First-principles data

* TaS2, sheet: PBE+D3(BJ) unit-cell parameter a 3.311 Å, average distance from each atom to its closest neighbor 2.474 Å, thickness between the outermost atoms 3.140 Å
* cubic BaZrO3 [Pm-3m]: GGA-PBE unit-cell parameter a 4.231 Å, mass density 6.062 g cm⁻³, average distance from each atom to its closest neighbor 2.291 Å, mean bond length at the Ba site for 12-fold coordination 2.992 Å [experimental value: a = 4.188 Å (powder X-ray diffraction), density 6.26 g/cm³ (cubic, theoretical (X-ray) density)]